First-principles data

Formula, Symmetry, System, Theory, Remark, Result, lab value
COS, R3m, -, HSE06+D3, -, CBM effective mass 1.48 m₀, -
rhombohedral InGa4Al2N7, R3m, -, optPBE-vdW, -, computed bandgap energy 1.06 eV, -
tetragonal RuNi2Pt2Pd, I-4m2, -, HSE06, "doubtful: the cells may be in different spin or electronic states, so their differences needn't come from the stated change", total magnetic moment per atom 0.59 μB/atom, -
trigonal NbMo3Se7Te, P3m1, -, r2SCAN+D3(BJ), -, ΔHf -0.74 eV atom⁻¹, -
Li2CuBiS4, Pc, -, PET-MAD-S 1.6 (machine-learned potential), -, average volume per atom 21.9 Å³/atom, -
gamma′-TiCo3, -, +1.6% uniaxial deformation along [111], EAM (force field), -, E(ε) − E(0) 2.252 meV per atom; longitudinal stress in uniaxial tension (+) or compression (−) 3.569 GPa, -
tetragonal Au5Zn3, P4/mmm, -, r2SCAN, -, average volume per atom 16.1 Å³/atom, -
Ba5BiAsO2, Cm, -, HSE06, -, density ρ 5.585 g/cm3; mean nearest-neighbour distance 2.713 Å; lattice constant a 14.32 Å; unit cell dimension b 5.533 Å; unit-cell parameter c 7.914 Å; interaxial angle β in the conventional cell 108.1 degrees, -
tetragonal Rb2MnH4, I4/mmm, cell parameters taken from Rb2MgH4, HSE06, doubtful, computed bandgap energy 1.48 eV, -
tetragonal CrPt4Zn, P4/mmm, -, HSE06, not the ground state; doubtful, "C44 86.30 GPa; ν (Hill average) 0.325; polycrystalline longitudinal sound velocity 4.408 km s⁻¹; speed of sound (shear waves, polycrystal) 2.246 km s⁻¹; elastic-constant Debye temperature TD 306.0 K", -
trigonal LaInGeN2O2, P3m1, -, MACE-MPA-0 (machine-learned potential), doubtful: the cell is unstable against strain in DFT, "C44 14.53 GPa; ν (Hill average) 0.447; polycrystalline longitudinal sound velocity 4.661 km s⁻¹; speed of sound (shear waves, polycrystal) 1.441 km s⁻¹; elastic-constant Debye temperature TD 191.6 K", -
monoclinic Sc3Te2S2, C2/m, -, r2SCAN, -, D(E) averaged from about 0.2 eV below to about 0.2 eV above EF 0.312 states/eV per atom, -
ScPt2Ag, P4/mmm, -, WC+SOC, -, D(E) averaged from about 0.2 eV below to about 0.2 eV above EF 0.174 states/eV per atom; average vF 4.869 10⁵ m/s, -
tetragonal W2RuPt9, P4/mmm, -, HSE06, -, "C33 384.0 GPa; C44 133.0 GPa; ν (Hill average) 0.341; polycrystalline longitudinal sound velocity 4.573 km s⁻¹; speed of sound (shear waves, polycrystal) 2.248 km s⁻¹; elastic-constant Debye temperature TD 304.5 K", -
GaBiS2, C2/c, -, PBEsol, -, D(E) averaged from about 0.4 eV below to about 0.4 eV above EF 0.111 states/eV per atom, -
rhombohedral Fe3Si2, R-3m, -2.25% equibiaxial strain in (0001), HSE06, -, total magnetic moment per atom 1.36 μB/atom, -
Pt3SSe5, P31m, -, MACE-MPA-0+D3(BJ) (machine-learned potential), doubtful: it relaxed to a cell whose proportions differ from the given one's by over 8%, C44 41.37 GPa; ν (Hill average) 0.279, -
orthorhombic YMoN3, Ama2, -, evGW0@r2SCAN, -, onset energy of strong light absorption (abs. coeff. 10/μm) 3.020 eV; 589 nm reflectivity 24.00 %; refractive index at a wavelength of 589 nm 2.921; k (589 nm) 0.000; refractive index at a wavelength of 193 nm 2.482; k (193 nm) 1.721, -
tetragonal MnNi5Al4, P4/mmm, -, PBEsol+SOC, -, D(E) averaged from about 0.2 eV below to about 0.2 eV above EF 0.508 states/eV per atom; largest single-site spin moment (m_max) 3.411 Bohr magnetons; maximum absolute local orbital moment 0.024 Bohr magnetons, -
Ta2Sn, I4/mmm, -, r2SCAN, -, ΔHf -0.03 eV atom⁻¹, -
tetragonal LaWO4, I4_1/a, -, r2SCAN, -, ΔHf -2.87 eV atom⁻¹, -
monoclinic CuAgSbO3, Pc, at 2.5 GPa, HSE06, -, average volume per atom 13.3 Å³/atom, -
tetragonal MnNiGa4, P4/mmm, -, PET-OMat-S (machine-learned potential), -, average volume per atom 14.9 Å³/atom, -
hexagonal GdCuSi, P6_3/mmc, -3% equibiaxial strain in (10-10), PBEsol, -, D(E) averaged from about 0.2 eV below to about 0.2 eV above EF 0.332 states/eV per atom; spin polarization ratio near the Fermi energy 47.15 %; largest single-site spin moment (m_max) 6.814 Bohr magnetons; E(ε) − E(0) 21.71 meV per atom; avg. in-plane stress (+ = tension) -6.450 GPa, -
triclinic C6H8N10O10, P-1, +1% equibiaxial strain in (001), rVV10, -, average volume per atom 10.0 Å³/atom, "unstrained C6H8N10O10 (P-1): volume 10.11 Å³/atom (173 K, diffraction)"
Zr2S, P63/mmc, at 2.5 GPa, r2SCAN, -, average volume per atom 20.0 Å³/atom, -
trigonal Bi2S2ICl, P3m1, -, r2SCAN-L, doubtful: it includes the strain energy of another functional's geometry, ΔHf -0.65 eV atom⁻¹, -
Cd2Hg2Te3S, P1, -2% uniaxial strain along [001], PET-OMAD-S (machine-learned potential), -, average volume per atom 31.7 Å³/atom, -
monoclinic IrSb3Se3S5, Cm, -, rSCAN, -, D(E) averaged from about 0.4 eV below to about 0.4 eV above EF 0.393 states/eV per atom, -
rhombohedral VS2, R3m, at 0.5 GPa, rev-vdW-DF2, -, D(E) averaged from about 0.2 eV below to about 0.2 eV above EF 0.670 states/eV per atom; average vF 1.987 10⁵ m/s; spin polarization ratio near the Fermi energy -35.02 %; largest single-site spin moment (m_max) 0.616 Bohr magnetons, -
trigonal MgAl2SnO6, P-3m1, -, MACE-MPA-0+D3(BJ) (machine-learned potential), -, ΔHf -2.64 eV atom⁻¹, -
rhombohedral Zr3In2, R-3m, at 2 GPa, r2SCAN, -, average volume per atom 22.1 Å³/atom, -